Relaxed structures from a DFT study of Ba on Cd's site in CdTe (F-43m)

They can include metastable forms and reference structures, such as a clean host or a free molecule. Learned potentials proposed many of the starting structures, and made any amorphous part.

A periodic cell (BaCd26Te27, charge +2), relaxed in r2SCAN+rVV10 with forces of up to 0.12 eV/Å left:
54
Lattice="9.7754 0 -9.7754 0 9.7754 -9.7754 9.7754 9.7754 0" pbc="T T T"
Te 11.188 11.081 -18.137
Te 14.522 14.408 -17.93
Te 17.086 17.697 -17.125
Cd 12.958 9.842 -16.369
Cd 9.608 6.531 -15.974
Te 11.394 14.409 -14.803
Te 14.655 11.283 -14.67
Te 14.648 17.747 -14.683
Te 11.368 8.217 -14.633
Te 8.153 11.58 -14.483
Te 17.905 14.438 -14.541
Cd 13.057 12.951 -13.066
Cd 6.584 6.394 -12.965
Cd 12.976 6.583 -12.991
Cd 9.749 9.802 -12.957
Cd 16.357 9.848 -12.967
Cd 19.539 12.875 -12.865
Te 12.196 17.699 -12.237
Te 11.402 4.845 -11.409
Te 8.149 8.097 -11.399
Te 14.619 8.216 -11.385
Te 11.351 11.479 -11.363
Te 5.069 11.583 -11.39
Te 14.781 14.439 -11.42
Te 8.245 15.066 -11.3
Te 18.113 11.108 -11.21
Cd 3.577 6.537 -9.941
Cd 6.688 3.107 -9.789
Cd 9.78 6.464 -9.77
Cd 6.597 9.804 -9.795
Cd 12.957 9.806 -9.757
Cd 9.775 13.187 -9.773
Ba 9.738 18.116 -9.81
Cd 15.946 6.501 -9.641
Te 11.281 15.094 -8.269
Te 4.923 8.216 -8.178
Te 8.194 11.477 -8.191
Te 14.465 11.614 -8.19
Te 8.144 4.845 -8.144
Te 11.403 8.102 -8.15
Cd 9.761 3.063 -6.698
Cd 3.162 3.652 -6.614
Cd 12.95 6.358 -6.6
Cd 6.564 6.583 -6.569
Cd 9.802 9.804 -6.588
Cd 6.486 12.951 -6.492
Cd 6.298 0.614 -6.34
Te 11.371 11.61 -5.082
Te 4.878 5.054 -4.896
Te 8.169 8.216 -4.928
Cd 9.908 6.498 -3.597
Cd 3.446 0.609 -3.472
Cd 6.589 3.63 -3.183
Cd 3.071 3.067 -0.013

A periodic cell (BaCd26Te27, charge +1, atomic moments summing to 0.6 μB), relaxed in r2SCAN+rVV10 with forces of up to 0.17 eV/Å left:
54
Lattice="9.7754 0 -9.7754 0 9.7754 -9.7754 9.7754 9.7754 0" pbc="T T T"
Te 11.224 11.172 -18.1
Te 14.528 14.493 -17.906
Te 17.285 17.635 -17.302
Cd 12.966 9.846 -16.36
Cd 9.681 6.49 -16.048
Te 11.422 14.493 -14.798
Te 14.649 11.327 -14.676
Te 14.65 17.909 -14.678
Te 11.377 8.204 -14.645
Te 8.15 11.541 -14.558
Te 17.886 14.504 -14.551
Cd 13.046 12.992 -13.058
Cd 12.994 6.58 -13.005
Cd 9.743 9.812 -12.993
Cd 16.331 9.845 -12.993
Cd 16.298 16.272 -13.027
Cd 9.753 3.161 -12.911
Te 12.03 17.63 -12.042
Te 11.399 4.873 -11.413
Te 8.138 8.124 -11.412
Te 14.631 8.201 -11.39
Te 4.995 11.546 -11.392
Te 11.366 11.457 -11.383
Te 14.775 14.504 -11.439
Te 18.057 11.203 -11.265
Te 8.213 14.939 -11.334
Cd 3.507 6.49 -9.865
Cd 12.883 3.145 -9.765
Cd 6.642 3.164 -9.795
Cd 9.768 6.495 -9.783
Cd 6.562 9.812 -9.803
Cd 12.983 9.814 -9.756
Cd 9.772 13.138 -9.778
Ba 9.72 18.275 -9.801
Cd 16.032 6.479 -9.692
Te 11.393 8.128 -8.159
Te 4.91 8.203 -8.168
Te 8.172 11.457 -8.178
Te 14.541 11.55 -8.171
Te 11.316 14.953 -8.234
Te 8.141 4.873 -8.149
Cd 9.784 3.142 -6.661
Cd 3.193 3.525 -6.584
Cd 6.55 6.578 -6.551
Cd 9.8 9.812 -6.563
Cd 13.007 6.489 -6.545
Cd 6.491 12.992 -6.504
Cd 6.347 0.388 -6.37
Te 11.386 11.549 -5.006
Te 4.877 5.01 -4.897
Te 8.166 8.201 -4.913
Cd 9.861 6.473 -3.516
Cd 3.416 0.39 -3.423
Cd 6.562 3.518 -3.212

A periodic cell (BaCd26Te27, charge +2), relaxed in r2SCAN+rVV10 with forces of up to 0.13 eV/Å left:
54
Lattice="9.7754 0 -9.7754 0 9.7754 -9.7754 9.7754 9.7754 0" pbc="T T T"
Cd 16.169 16.009 -19.223
Te 10.531 11.267 -18.801
Te 14.404 14.346 -17.914
Te 17.765 17.667 -17.6
Cd 13.011 16.228 -16.313
Cd 6.496 9.763 -16.154
Te 11.408 14.351 -14.918
Te 8.134 11.461 -14.654
Te 14.588 11.496 -14.739
Te 14.632 17.825 -14.694
Te 11.357 8.162 -14.61
Te 17.887 14.57 -14.585
Cd 10.102 16.017 -13.152
Cd 3.397 9.764 -13.054
Cd 6.523 6.547 -13.031
Cd 13.206 6.72 -12.994
Cd 9.747 9.879 -13.01
Cd 6.571 13.137 -12.981
Cd 12.958 13.054 -12.965
Te 11.724 17.675 -11.555
Te 11.533 5.186 -11.373
Te 8.109 8.21 -11.443
Te 4.9 11.461 -11.417
Te 14.744 14.568 -11.445
Te 11.407 11.394 -11.348
Te 8.206 14.768 -11.345
Te 14.826 8.213 -11.2
Te 18.387 12.041 -10.934
Cd 9.779 6.724 -9.77
Cd 6.543 9.88 -9.804
Cd 3.376 6.374 -9.729
Cd 13.072 9.907 -9.663
Cd 9.817 13.09 -9.735
Cd 6.472 3.559 -9.476
Te 4.939 8.162 -8.197
Te 11.46 8.212 -8.089
Te 8.204 11.393 -8.144
Te 14.765 11.444 -8.055
Te 11.48 14.628 -8.077
Te 8.18 5.185 -8.013
Cd 9.622 3.115 -6.799
Cd 6.589 13.053 -6.592
Cd 9.886 9.905 -6.478
Cd 3.354 3.289 -6.423
Cd 0.054 6.373 -6.403
Cd 6.555 6.723 -6.347
Cd 3.446 9.496 -6.331
Te 4.946 4.995 -4.83
Te 11.498 11.444 -4.788
Te 8.346 8.216 -4.723
Cd 6.126 9.525 -3.644
Cd 0.295 3.55 -3.3
Ba 8.656 8.684 -1.114
Cd 2.978 3.118 -0.16

A periodic cell (BaCd26Te27, charge +1, atomic moments summing to 0.6 μB), relaxed in r2SCAN+rVV10:
54
Lattice="9.7754 0 -9.7754 0 9.7754 -9.7754 9.7754 9.7754 0" pbc="T T T"
Te 11.186 11.104 -18.14
Te 14.501 14.463 -17.903
Te 17.271 17.644 -17.271
Cd 12.961 9.866 -16.365
Cd 16.28 13.019 -16.269
Cd 9.702 6.506 -16.022
Te 11.421 14.465 -14.829
Te 14.639 11.349 -14.686
Te 14.657 17.904 -14.669
Te 11.411 8.212 -14.628
Te 8.171 11.56 -14.537
Te 17.906 14.513 -14.537
Cd 6.543 6.504 -13.009
Cd 13.03 6.589 -12.991
Cd 9.771 9.818 -12.987
Cd 16.324 9.893 -12.998
Cd 13.054 13.022 -13.049
Cd 9.78 3.185 -12.89
Te 12.053 17.642 -12.056
Te 11.417 4.896 -11.394
Te 8.148 8.146 -11.402
Te 14.67 8.211 -11.376
Te 11.388 11.467 -11.374
Te 5.014 11.562 -11.372
Te 14.789 14.513 -11.423
Te 18.063 11.229 -11.26
Te 8.243 14.963 -11.304
Ba 9.645 18.208 -9.901
Cd 12.845 3.111 -9.761
Cd 6.662 3.189 -9.771
Cd 3.531 6.505 -9.849
Cd 9.778 6.523 -9.771
Cd 6.567 9.82 -9.774
Cd 13.01 9.824 -9.755
Cd 9.795 13.136 -9.757
Cd 16.007 6.449 -9.664
Te 8.182 11.467 -8.159
Te 14.549 11.573 -8.158
Te 11.325 14.981 -8.225
Te 8.157 4.898 -8.13
Te 4.925 8.211 -8.139
Te 11.405 8.153 -8.146
Cd 9.788 3.107 -6.703
Cd 3.199 3.552 -6.574
Cd 13.006 6.492 -6.546
Cd 6.563 6.593 -6.517
Cd 9.8 9.822 -6.538
Cd 6.36 0.428 -6.352
Te 11.397 11.57 -4.998
Te 4.901 5.002 -4.874
Te 8.177 8.214 -4.874
Cd 9.884 6.444 -3.541
Cd 3.427 0.428 -3.408
Cd 6.596 3.536 -3.177

A periodic cell (BaCd26Te27, charge +1, atomic moments summing to 0.6 μB), relaxed in r2SCAN+rVV10 with forces of up to 0.17 eV/Å left:
54
Lattice="9.7754 0 -9.7754 0 9.7754 -9.7754 9.7754 9.7754 0" pbc="T T T"
Cd 12.82 12.836 -19.529
Te 11.138 11.039 -18.178
Te 14.478 14.444 -17.902
Te 17.318 17.606 -17.307
Cd 9.815 12.846 -16.482
Cd 12.921 9.821 -16.395
Cd 16.262 13.005 -16.263
Cd 9.735 6.509 -16.075
Te 11.444 14.454 -14.831
Te 14.608 11.324 -14.713
Te 14.655 17.91 -14.671
Te 11.409 8.189 -14.608
Te 8.184 11.528 -14.551
Te 17.879 14.56 -14.577
Cd 9.951 16.199 -13.285
Cd 9.792 3.268 -12.955
Cd 6.527 6.522 -13.008
Cd 13.046 6.582 -12.971
Cd 9.771 9.805 -12.976
Cd 16.303 9.903 -13.009
Cd 13.067 13.001 -13.047
Te 12.027 17.648 -11.955
Te 11.427 4.897 -11.371
Te 8.147 8.142 -11.39
Te 14.697 8.2 -11.35
Te 5.009 11.539 -11.361
Te 11.396 11.453 -11.37
Te 14.734 14.568 -11.424
Te 17.968 11.408 -11.34
Te 8.248 14.909 -11.318
Ba 9.396 18.354 -10.099
Cd 3.483 6.521 -9.78
Cd 9.775 6.523 -9.757
Cd 6.572 9.814 -9.759
Cd 6.588 3.276 -9.74
Cd 16.021 6.397 -9.652
Cd 13.015 9.819 -9.739
Cd 9.804 13.117 -9.745
Te 11.358 14.895 -8.185
Te 8.178 4.894 -8.099
Te 4.958 8.193 -8.107
Te 11.406 8.152 -8.134
Te 8.185 11.459 -8.139
Te 14.582 11.533 -8.138
Cd 3.231 3.487 -6.542
Cd 13.022 6.497 -6.542
Cd 6.597 6.587 -6.468
Cd 9.811 9.825 -6.515
Cd 6.391 0.348 -6.35
Te 11.413 11.539 -4.953
Te 4.91 4.993 -4.859
Te 8.216 8.207 -4.819
Cd 3.447 0.357 -3.389
Cd 6.596 3.492 -3.189

A periodic cell (BaCd26Te27), relaxed in r2SCAN+rVV10 with forces of up to 0.13 eV/Å left:
54
Lattice="9.7754 0 -9.7754 0 9.7754 -9.7754 9.7754 9.7754 0" pbc="T T T"
Cd 12.79 12.789 -19.529
Cd 16.122 16.143 -19.329
Te 11.005 10.973 -18.338
Te 14.46 14.435 -17.922
Te 17.699 17.673 -17.522
Cd 9.816 12.794 -16.551
Cd 12.813 9.829 -16.533
Cd 13.047 16.287 -16.294
Cd 9.887 6.48 -16.136
Te 14.492 11.379 -14.854
Te 11.418 14.437 -14.881
Te 17.911 14.622 -14.667
Te 14.658 17.921 -14.688
Te 11.484 8.19 -14.612
Te 8.195 11.484 -14.606
Cd 10.02 16.145 -13.22
Cd 16.194 10.034 -13.145
Cd 13.047 13.036 -13.053
Cd 16.29 16.304 -13.061
Cd 9.887 3.394 -13.05
Cd 13.16 6.636 -12.956
Cd 9.792 9.797 -13.015
Cd 6.611 13.173 -12.963
Te 11.814 17.684 -11.652
Te 17.776 11.746 -11.573
Te 11.5 4.952 -11.38
Te 8.148 8.135 -11.419
Te 11.434 11.413 -11.382
Te 4.967 11.486 -11.375
Te 14.691 14.617 -11.436
Te 14.84 8.226 -11.32
Te 8.239 14.829 -11.335
Cd 9.8 6.553 -9.774
Cd 6.553 9.794 -9.773
Cd 9.836 13.091 -9.752
Cd 6.533 3.396 -9.682
Cd 3.443 6.482 -9.702
Cd 13.094 9.833 -9.737
Te 8.204 11.413 -8.151
Te 8.195 4.957 -8.067
Te 4.957 8.181 -8.083
Te 11.439 8.169 -8.143
Te 14.704 11.464 -8.107
Te 11.462 14.714 -8.126
Cd 3.316 3.343 -6.479
Cd 9.837 9.822 -6.481
Cd 6.523 13.025 -6.53
Cd 6.505 0.124 -6.393
Cd 6.613 6.632 -6.403
Te 11.464 11.458 -4.87
Te 4.95 4.956 -4.839
Te 8.247 8.227 -4.726
Cd 3.408 0.124 -3.292
Ba 8.879 8.786 -0.905

A periodic cell (BaCd26Te27), relaxed in r2SCAN+rVV10:
54
Lattice="9.7754 0 -9.7754 0 9.7754 -9.7754 9.7754 9.7754 0" pbc="T T T"
Cd 12.8 12.821 -19.502
Cd 16.108 16.157 -19.325
Te 11.02 11.016 -18.313
Te 14.465 14.463 -17.896
Te 17.654 17.675 -17.515
Cd 12.814 9.856 -16.505
Cd 9.821 12.805 -16.52
Cd 16.293 13.061 -16.261
Cd 9.856 6.497 -16.133
Te 11.432 14.453 -14.862
Te 14.502 11.397 -14.816
Te 14.66 17.929 -14.663
Te 11.464 8.199 -14.604
Te 8.179 11.494 -14.592
Te 17.924 14.628 -14.625
Cd 9.994 16.137 -13.221
Cd 16.206 10.045 -13.113
Cd 9.888 3.376 -13.017
Cd 13.143 6.628 -12.963
Cd 9.772 9.802 -13.007
Cd 13.046 13.042 -13.018
Cd 16.284 16.301 -13.044
Cd 6.591 13.183 -12.942
Te 11.816 17.649 -11.673
Te 17.795 11.726 -11.503
Te 11.487 4.96 -11.36
Te 8.136 8.143 -11.408
Te 11.408 11.423 -11.368
Te 4.952 11.488 -11.357
Te 14.69 14.631 -11.409
Te 14.812 8.226 -11.32
Te 8.226 14.83 -11.32
Cd 9.773 6.55 -9.77
Cd 6.539 9.793 -9.765
Cd 3.425 6.49 -9.681
Cd 13.063 9.826 -9.735
Cd 9.805 13.086 -9.729
Cd 6.505 3.402 -9.645
Te 8.194 4.955 -8.05
Te 4.946 8.191 -8.069
Te 11.413 8.168 -8.134
Te 8.162 11.429 -8.126
Te 14.672 11.461 -8.093
Te 11.438 14.72 -8.106
Cd 3.286 3.339 -6.464
Cd 13.042 6.544 -6.503
Cd 9.81 9.828 -6.493
Cd 6.486 0.136 -6.379
Cd 6.599 6.629 -6.397
Te 11.444 11.445 -4.857
Te 4.936 4.954 -4.837
Te 8.235 8.23 -4.729
Cd 3.395 0.126 -3.274
Ba 8.933 8.781 -0.857

A periodic cell (BaCd26Te27), relaxed in r2SCAN+rVV10:
54
Lattice="9.7754 0 -9.7754 0 9.7754 -9.7754 9.7754 9.7754 0" pbc="T T T"
Te 11.305 11.315 -18.021
Te 14.544 14.58 -17.905
Te 17.449 17.471 -17.444
Cd 12.99 9.845 -16.337
Cd 16.273 13.056 -16.293
Cd 9.798 6.436 -16.131
Te 11.423 14.583 -14.778
Te 11.395 8.19 -14.652
Te 14.638 11.398 -14.687
Te 8.158 11.478 -14.655
Te 14.65 18.033 -14.674
Te 17.884 14.596 -14.583
Cd 16.244 16.355 -13.083
Cd 9.756 3.269 -12.972
Cd 13.021 6.573 -13.018
Cd 9.745 9.82 -13.023
Cd 16.293 9.861 -13.032
Cd 13.033 13.057 -13.05
Te 11.88 17.475 -11.87
Te 11.395 4.919 -11.399
Te 8.124 8.157 -11.427
Te 14.655 8.193 -11.398
Te 11.393 11.438 -11.408
Te 17.942 11.402 -11.38
Te 4.895 11.477 -11.393
Te 14.747 14.595 -11.442
Te 8.153 14.737 -11.395
Ba 9.666 18.699 -9.869
Cd 12.934 3.226 -9.758
Cd 6.58 3.271 -9.79
Cd 3.425 6.435 -9.753
Cd 16.117 6.43 -9.78
Cd 9.768 6.568 -9.781
Cd 6.527 9.821 -9.805
Cd 13.016 9.825 -9.758
Cd 9.773 13.078 -9.777
Te 8.152 4.92 -8.151
Te 4.9 8.189 -8.153
Te 8.142 11.438 -8.156
Te 14.649 11.477 -8.17
Te 11.395 14.724 -8.158
Te 11.409 8.165 -8.143
Cd 9.796 3.228 -6.614
Cd 6.477 0.148 -6.483
Cd 3.259 3.327 -6.516
Cd 6.533 6.574 -6.526
Cd 13.063 6.578 -6.487
Cd 9.793 9.824 -6.535
Te 4.882 4.954 -4.893
Te 8.154 8.193 -4.892
Te 11.379 11.477 -4.902
Cd 9.771 6.43 -3.429
Cd 3.291 0.147 -3.301
Cd 6.511 3.338 -3.263

A periodic cell (BaCd63Te64, charge +2), relaxed in r2SCAN+rVV10:
128
Lattice="-13.0339 0 13.0339 0 13.0339 13.0339 -13.0339 13.0339 0" pbc="T T T"
Cd -6.412 6.419 0.011
Cd -9.821 6.704 3.211
Cd -6.571 3.377 3.253
Cd -3.489 0.263 3.484
Cd -13.131 9.714 3.491
Te -4.897 4.933 4.896
Te -8.149 8.218 4.884
Te -11.428 11.432 4.904
Te -14.671 14.741 4.965
Cd -0.014 6.411 6.404
Cd -6.517 0.161 6.515
Cd -9.779 3.378 6.462
Cd -6.519 6.582 6.514
Cd -9.806 9.802 6.54
Cd -13.063 13.049 6.547
Cd -6.519 12.966 6.516
Cd -9.775 16.242 6.498
Cd -3.256 3.376 6.569
Cd -13.019 6.414 6.622
Cd -16.3 9.763 6.564
Te -8.136 4.934 8.137
Te -4.888 8.217 8.146
Te -11.414 8.135 8.159
Te -14.674 11.397 8.165
Te -8.181 11.414 8.179
Te -17.9 14.717 8.168
Te -11.435 14.683 8.168
Te -14.67 18.012 8.212
Cd -9.546 0.264 9.543
Cd -6.462 3.378 9.778
Cd -9.793 6.516 9.792
Cd -3.216 6.701 9.816
Cd -19.504 9.767 9.768
Cd -13.039 9.766 9.793
Cd -6.541 9.803 9.802
Cd -16.285 13.058 9.783
Cd -9.802 13.071 9.8
Cd -6.5 16.242 9.774
Cd -13.047 16.34 9.791
Te -11.406 4.841 11.403
Te -14.657 8.113 11.41
Te -8.157 8.134 11.413
Te -17.902 11.399 11.395
Te -11.412 11.4 11.412
Te -4.904 11.434 11.424
Te -21.101 14.743 11.396
Te -14.657 14.677 11.409
Te -8.173 14.685 11.434
Te -17.852 18.013 11.398
Te -11.426 17.977 11.424
Te -14.605 21.418 11.462
Cd -22.58 9.722 12.934
Cd -6.63 6.408 13.02
Cd -13.035 6.469 13.032
Cd -16.274 9.767 13.028
Cd -9.795 9.764 13.036
Cd -13.032 13.045 13.035
Cd -19.522 13.051 13.007
Cd -16.274 16.34 13.02
Cd -9.794 16.343 13.047
Cd -13.039 19.644 13.03
Ba -13.053 24.849 13.023
Cd -3.5 9.713 13.133
Cd -6.551 13.049 13.057
Cd -22.904 16.196 13.062
Te -24.562 14.474 14.538
Te -21.162 11.432 14.641
Te -17.898 14.685 14.632
Te -14.644 17.978 14.642
Te -11.468 21.416 14.598
Te -14.663 4.84 14.661
Te -17.907 8.135 14.654
Te -11.412 8.111 14.656
Te -14.655 11.401 14.655
Te -8.167 11.397 14.671
Te -11.408 14.678 14.659
Te -4.969 14.743 14.666
Te -21.247 17.81 14.666
Te -8.214 18.016 14.669
Te -18.07 21.028 14.714
Te -15.275 24.128 15.274
Cd -26.037 16.195 16.197
Cd -16.273 6.514 16.275
Cd -9.79 6.485 16.278
Cd -19.527 9.801 16.263
Cd -13.03 9.765 16.273
Cd -6.568 9.763 16.296
Cd -22.85 13.079 16.252
Cd -16.267 13.071 16.265
Cd -9.781 13.058 16.285
Cd -19.57 16.243 16.293
Cd -13.021 16.343 16.274
Cd -16.322 19.508 16.321
Te -14.655 8.135 17.909
Te -17.888 11.415 17.887
Te -11.396 11.398 17.9
Te -21.181 14.594 17.92
Te -14.633 14.686 17.895
Te -8.168 14.72 17.899
Te -24.435 17.81 17.855
Te -17.935 17.845 17.933
Te -11.397 18.015 17.851
Te -21.187 21.109 17.916
Te -18.021 24.404 18.017
Te -14.716 21.032 18.065
Cd -16.266 9.804 19.527
Cd -9.771 9.765 19.5
Cd -13.01 13.05 19.516
Cd -16.295 16.242 19.567
Cd -19.552 19.493 19.551
Te -24.386 21.03 21.032
Te -11.399 14.742 21.098
Te -21.083 24.406 21.08
Te -14.642 11.433 21.163
Te -17.924 14.595 21.179
Te -21.169 17.843 21.168
Te -14.668 17.816 21.239
Te -17.918 21.111 21.185
Cd -12.933 9.714 22.569
Cd -16.252 13.083 22.848
Cd -22.781 19.507 22.779
Cd -16.278 19.519 22.82
Cd -13.064 16.202 22.893
Te -23.833 24.137 23.828
Te -17.862 17.82 24.431
Te -21.041 21.038 24.384
Te -14.544 14.488 24.557
Cd -16.208 16.203 26.034

A periodic cell (BaCd63Te64, charge +1, atomic moments summing to 0.6 μB), relaxed in r2SCAN+rVV10:
128
Lattice="-13.0339 0 13.0339 0 13.0339 13.0339 -13.0339 13.0339 0" pbc="T T T"
Cd -9.824 6.742 3.21
Cd -6.58 3.404 3.267
Cd -3.476 0.317 3.472
Cd -13.132 9.749 3.503
Te -4.894 4.965 4.897
Te -8.144 8.251 4.89
Te -11.421 11.466 4.907
Te -14.66 14.78 4.971
Cd -6.518 0.138 6.515
Cd -9.764 3.404 6.455
Cd -6.515 6.614 6.519
Cd -9.805 9.825 6.544
Cd -6.519 12.991 6.515
Cd -13.062 13.071 6.549
Cd -9.77 16.264 6.505
Cd -3.268 3.4 6.579
Cd -13.024 6.431 6.636
Cd -16.31 9.793 6.551
Te -8.136 4.966 8.14
Te -4.886 8.251 8.148
Te -11.417 8.166 8.165
Te -14.678 11.426 8.159
Te -8.176 11.44 8.18
Te -17.905 14.735 8.163
Te -11.43 14.704 8.17
Te -14.672 18.039 8.214
Cd -9.559 0.316 9.561
Cd -6.453 3.401 9.768
Cd -16.288 6.51 9.781
Cd -9.795 6.544 9.796
Cd -3.209 6.739 9.824
Cd -19.516 9.794 9.759
Cd -13.049 9.799 9.792
Cd -6.541 9.825 9.808
Cd -16.287 13.084 9.781
Cd -9.803 13.086 9.803
Cd -6.505 16.265 9.771
Cd -13.042 16.359 9.791
Cd -13.062 3.19 9.874
Te -11.408 4.877 11.411
Te -14.663 8.141 11.405
Te -8.162 8.166 11.42
Te -17.907 11.427 11.39
Te -11.415 11.427 11.416
Te -4.901 11.465 11.425
Te -14.658 14.707 11.409
Te -8.167 14.704 11.432
Te -21.096 14.783 11.412
Te -17.851 18.041 11.398
Te -11.42 18.002 11.423
Te -14.597 21.459 11.472
Cd -22.561 9.751 12.939
Cd -16.194 3.192 13.007
Cd -19.431 6.433 13.045
Cd -6.64 6.424 13.023
Cd -13.034 6.515 13.035
Cd -16.274 9.799 13.02
Cd -9.792 9.8 13.048
Cd -19.517 13.071 13.009
Cd -13.034 13.075 13.034
Cd -16.276 16.359 13.027
Cd -9.789 16.359 13.043
Cd -13.033 19.67 13.036
Ba -13.058 24.852 13.006
Cd -3.511 9.739 13.139
Cd -6.546 13.072 13.061
Cd -22.919 16.209 13.064
Te -24.579 14.482 14.525
Te -17.897 14.705 14.639
Te -14.644 18.002 14.649
Te -11.468 21.461 14.6
Te -14.656 4.876 14.662
Te -11.403 8.143 14.665
Te -17.9 8.165 14.652
Te -14.652 11.427 14.653
Te -8.157 11.428 14.678
Te -21.158 11.466 14.653
Te -11.407 14.707 14.66
Te -4.97 14.786 14.658
Te -21.261 17.824 14.678
Te -8.213 18.044 14.671
Te -18.07 21.055 14.719
Te -15.276 24.155 15.276
Cd -22.856 13.116 16.248
Cd -26.039 16.207 16.186
Cd -16.27 6.542 16.274
Cd -9.783 6.505 16.285
Cd -19.521 9.824 16.265
Cd -13.02 9.799 16.275
Cd -6.554 9.791 16.307
Cd -16.264 13.086 16.266
Cd -9.78 13.084 16.287
Cd -19.564 16.264 16.298
Cd -13.024 16.359 16.279
Cd -16.32 19.537 16.325
Te -24.424 17.823 17.842
Te -14.647 8.165 17.907
Te -17.886 11.44 17.893
Te -11.389 11.427 17.909
Te -21.181 14.625 17.922
Te -14.636 14.705 17.901
Te -8.162 14.738 17.904
Te -17.937 17.879 17.937
Te -11.394 18.043 17.854
Te -21.181 21.153 17.92
Te -17.995 24.444 17.992
Te -14.714 21.066 18.067
Cd -13.044 6.423 19.428
Cd -16.257 9.828 19.53
Cd -9.76 9.791 19.514
Cd -13.006 13.071 19.521
Cd -16.299 16.264 19.563
Cd -19.552 19.533 19.55
Te -24.382 21.054 21.031
Te -11.407 14.785 21.098
Te -21.108 24.444 21.107
Te -14.642 11.467 21.172
Te -17.924 14.626 21.179
Te -21.164 17.878 21.165
Te -17.922 21.155 21.18
Te -14.68 17.832 21.256
Cd -12.927 9.737 22.559
Cd -22.775 19.536 22.782
Cd -16.252 13.123 22.854
Te -23.828 24.156 23.833
Te -17.846 17.832 24.423
Te -21.034 21.066 24.389
Te -14.537 14.511 24.569

A periodic cell (BaCd63Te64), relaxed in r2SCAN+rVV10:
128
Lattice="-13.0339 0 13.0339 0 13.0339 13.0339 -13.0339 13.0339 0" pbc="T T T"
Cd -6.517 6.521 0.036
Cd -9.633 9.679 0.043
Cd -6.521 3.287 3.278
Cd -9.754 6.545 3.277
Cd -3.373 0.046 3.399
Cd -12.988 9.676 3.399
Te -4.885 4.908 4.908
Te -8.129 8.175 4.905
Te -11.384 11.416 4.899
Te -14.671 14.687 4.906
Cd -0.076 6.365 6.363
Cd -6.658 13.005 6.378
Cd -9.752 3.285 6.51
Cd -3.263 3.279 6.543
Cd -12.995 6.516 6.517
Cd -6.503 6.549 6.532
Cd -9.754 9.81 6.541
Cd -13.059 13.02 6.508
Cd -9.816 16.262 6.451
Te -8.127 4.908 8.15
Te -11.397 8.16 8.142
Te -14.684 11.384 8.131
Te -17.928 14.657 8.14
Te -11.424 14.658 8.135
Te -4.866 8.189 8.168
Te -8.127 11.422 8.188
Te -14.683 17.94 8.186
Cd -9.636 0.045 9.661
Cd -12.981 3.411 9.676
Cd -6.492 3.28 9.773
Cd -9.752 6.556 9.772
Cd -3.213 6.615 9.819
Cd -13.044 9.778 9.767
Cd -6.431 9.851 9.826
Cd -16.304 13.024 9.762
Cd -9.792 13.066 9.784
Cd -13.035 16.289 9.775
Cd -6.559 16.306 9.761
Cd -9.781 19.509 9.752
Te -11.367 4.915 11.407
Te -14.677 8.143 11.391
Te -8.122 8.195 11.39
Te -17.933 11.383 11.382
Te -11.412 11.406 11.395
Te -21.163 14.686 11.398
Te -14.675 14.656 11.393
Te -8.142 14.663 11.421
Te -17.882 17.94 11.385
Te -11.421 17.926 11.412
Te -14.62 21.321 11.448
Te -4.748 11.46 11.456
Ba -0.905 12.104 12.135
Cd -6.674 6.362 12.958
Cd -13.056 6.508 13.013
Cd -16.299 9.778 13.026
Cd -9.787 9.784 13.035
Cd -19.557 13.019 13.007
Cd -13.044 13.036 13.023
Cd -6.483 13.054 13.045
Cd -16.292 16.288 13.033
Cd -9.779 16.306 13.04
Cd -13.031 19.59 13.034
Cd -16.387 3.411 13.082
Cd -23.025 16.072 13.052
Cd -16.46 22.654 13.247
Te -24.801 14.303 14.305
Te -11.421 8.145 14.648
Te -8.144 11.416 14.649
Te -17.933 14.658 14.644
Te -21.33 17.771 14.592
Te -14.655 17.927 14.644
Te -14.66 4.915 14.703
Te -17.925 8.16 14.672
Te -21.168 11.417 14.684
Te -14.673 11.409 14.656
Te -11.412 14.663 14.653
Te -4.884 14.695 14.688
Te -8.153 17.929 14.68
Te -18.113 20.978 14.683
Te -11.388 21.189 14.675
Te -14.926 24.178 15.059
Cd -23.016 13.08 16.085
Cd -26.05 16.075 16.081
Cd -9.821 6.452 16.247
Cd -16.297 6.554 16.317
Cd -6.571 9.742 16.277
Cd -19.528 9.81 16.315
Cd -13.034 9.783 16.282
Cd -9.781 13.042 16.288
Cd -16.286 13.066 16.277
Cd -19.617 16.262 16.253
Cd -13.027 16.307 16.287
Cd -16.315 19.506 16.288
Te -21.321 14.607 17.781
Te -24.51 17.774 17.775
Te -14.679 8.194 17.945
Te -17.881 11.422 17.943
Te -11.42 11.416 17.924
Te -14.646 14.663 17.924
Te -8.149 14.67 17.916
Te -17.977 17.878 17.879
Te -11.385 17.928 17.912
Te -21.226 21.111 17.878
Te -14.698 21.092 17.959
Te -18.006 24.385 17.952
Cd -9.791 9.744 19.498
Cd -6.529 13.047 19.54
Cd -16.305 16.305 19.508
Cd -19.574 19.52 19.529
Cd -16.308 22.786 19.534
Cd -16.242 9.85 19.637
Cd -13.026 13.053 19.585
Te -18.094 14.714 21.007
Te -24.42 20.982 20.99
Te -21.224 17.878 21.125
Te -14.699 17.969 21.11
Te -17.949 21.153 21.149
Te -21.15 24.385 21.097
Te -11.379 14.693 21.18
Te -14.613 11.459 21.321
Cd -25.857 22.656 22.644
Cd -16.429 13.276 22.673
Cd -16.31 19.561 22.792
Cd -19.564 22.785 22.79
Te -14.879 15.048 24.219
Te -24.047 24.183 24.178
Te -17.992 17.969 24.403
Te -21.142 21.095 24.401
